LaMoGeN in P4/nmm, #129 was studied in PET-OMat-S (machine-learned potential) (remark: without LO-TO splitting), where its highest zone-center phonon equals 612 cm-1.
KTlPb2Br6 in R3 was studied in HSE (remark: without LO-TO splitting), where its highest zone-center phonon equals 145 cm-1.
Fe3Ge in Pm-3m (+1.6% biaxial strain in the (001) plane, other dimensions held) was studied in SevenNet-l3i5 (machine-learned potential) (remark: without LO-TO splitting), where its highest zone-center phonon equals 200 cm-1.
Li2CuSn in F-43m, #216 was studied in GGA-PBEsol (remark: without LO-TO splitting), where its highest zone-center phonon equals 394 cm-1.
Na2Li4PSb in Pmm2, #25 was studied in PET-MAD-S 1.6 (machine-learned potential) (remark: without LO-TO splitting), where its highest zone-center phonon equals 454 cm-1.
TiS in P63/mmc (+1.5% shear strain between [11-20] and [1-100]) was studied in GGA-PBEsol (remark: without LO-TO splitting), where its highest zone-center phonon equals 362 cm-1.
In3AlPSb3 in Amm2, #38 (in the unit cell of In3AlAsSb3) was studied in PET-MAD-S 1.6 (machine-learned potential) (remark: without LO-TO splitting), where its highest zone-center phonon equals 309 cm-1.
H3BOF4 in P-1, #2 was studied in HSE06+D3(BJ) (remark: without LO-TO splitting), where its highest zone-center phonon equals 3300 cm-1.
Within r²SCAN, LaCu2Zn2 in I4/mmm, #139 (ε_biax = +3% in the (110) plane, all other strains zero) (remark: without LO-TO splitting) is found to have a highest zone-center phonon of 156 cm-1.
WV3S6Te2 in P3m1 was studied in rVV10 (remark: without LO-TO splitting), where its highest zone-center phonon equals 385 cm-1.
rock-salt GaN in Fm-3m (+1.5% biaxial strain in the (110) plane) was studied in LDA (remark: without LO-TO splitting), where its highest zone-center phonon equals 235 cm-1. Experiment gives unstrained GaN (F-43m) a highest zone-centre phonon of 552 cm⁻¹.
cubic ceria (+4.5% [001]/[110] shear strain) was studied in r²SCAN (remark: without LO-TO splitting), where its highest zone-center phonon equals 437 cm-1. In the lab, unstrained CeO2 (fluorite, Fm-3m) shows a highest zone-centre phonon of 465 cm⁻¹.
Cs2PbBrI3 in Immm, #71 ((001)-plane biaxial strain: +0.8%) was studied in GGA-PBEsol (remark: without LO-TO splitting), where its highest zone-center phonon equals 99 cm-1.
WO2F2 in Cmcm was studied in LDA (remark: without LO-TO splitting), where its highest zone-center phonon equals 789 cm-1.
CdCuOS in P4/nmm, #129 ((100)-plane biaxial strain: +1.5%) was studied in HSE03 (remark: without LO-TO splitting), where its highest zone-center phonon equals 632 cm-1.
AgBa2ReO6 in Fm-3m was studied in MACE-MPA-0+D3(BJ) (machine-learned potential) (remark: without LO-TO splitting), where its highest zone-center phonon equals 761 cm-1.
CsSrH2F in P4/mmm (+3% biaxial strain in the (001) plane) was studied in r²SCAN (remark: without LO-TO splitting), where its highest zone-center phonon equals 918 cm-1.
Fr2BaSrF6 in Fm-3m, #225 ((111)-plane biaxial strain: +1%) was studied in r²SCAN (remark: without LO-TO splitting), where its highest zone-center phonon equals 424 cm-1.
Within PET-OMAD-S (machine-learned potential), Ga5Al2P3Sb4 in R3m, #160 ((0001)-plane biaxial strain: +3%) (remark: without LO-TO splitting) is found to have a highest zone-center phonon of 418 cm-1.
Within r²SCAN, Pb2O3 in P21/c (remark: without LO-TO splitting) is found to have a highest zone-center phonon of 565 cm-1.
Pt5Pd in Cmmm, #65 was studied in HSE (remark: without LO-TO splitting), where its highest zone-center phonon equals 205 cm-1.
Fe6Co4NiPt in C2/m was studied in GGA-PBEsol (remark: without LO-TO splitting), where its highest zone-center phonon equals 310 cm-1.
Within r²SCAN, SrMoF6 in P312, #149 (ε_biax = +1.6% in the (11-20) plane, all other strains zero) (remark: doubtful: the cells may differ in a second way, such as a distortion that only some of them made, so their differences needn't come from the stated change; without LO-TO splitting) is found to have a highest zone-center phonon of 613 cm-1.
Hg2Cd3S4Se in R3m, #160 (in the unit cell of Hg2Zn3S4Se) was studied in PET-OMat-S (machine-learned potential) (remark: without LO-TO splitting), where its highest zone-center phonon equals 344 cm-1.